compound  space group  case  method  result  measured
ordered BaZr$_{0.5}$Ti$_{0.5}$O$_3$  P4/mmm  P = 4 GPa  HSE06  calculated band-gap energy 3.72 eV  BaZr0.5Ti0.5O3 (alloy, Pm-3m) at ambient pressure: band gap 3.3 eV (diffuse reflectance)
Ag$_3$Au$_3$Sn$_2$  Pm  -  LDA  DOS within ~0.2 eV of E$_F$ 0.273 states/eV per atom  -
Hf$_2$Co$_{12}$P$_7$  P$\bar{6}$  moments aligned ferromagnetically  LAK  DOS within ~0.4 eV of E$_F$ 0.358 states/eV per atom; spin polarization around the Fermi energy 17.61 %; highest spin moment of any atom 1.529 μ_B  -
Fe  Im$\bar{3}$m  -  RPBE  DOS within ~0.2 eV of E$_F$ 1.002 states/eV per atom; average Fermi velocity 3.722 10⁵ m/s; spin polarization around the Fermi energy 40.54 %; highest spin moment of any atom 2.297 μ_B  ordered moment 2.2 μB (bcc, for Fe, 0 K, neutron diffraction)
Sc2Se3  R-3m  -  LDA  lowest zone-centre optic mode frequency (negative when imaginary) 69.09 1/cm  -
ScTaO$_4$  Pnc2  -  LDA  hole effective mass (harmonic mean over directions) 2.442 m_0  -
rock-salt RbBr  -  -  B3LYP  calculated direct gap E$_g$,dir 5.918 eV  band gap 7.4 eV (rocksalt)
Ru$_4$Ir  P$\bar{3}$m1  -1.5% uniaxial strain parallel to [0001]  CHGNet 0.3.0 (machine-learned potential)  mean atomic volume 14.0 Å³/atom  -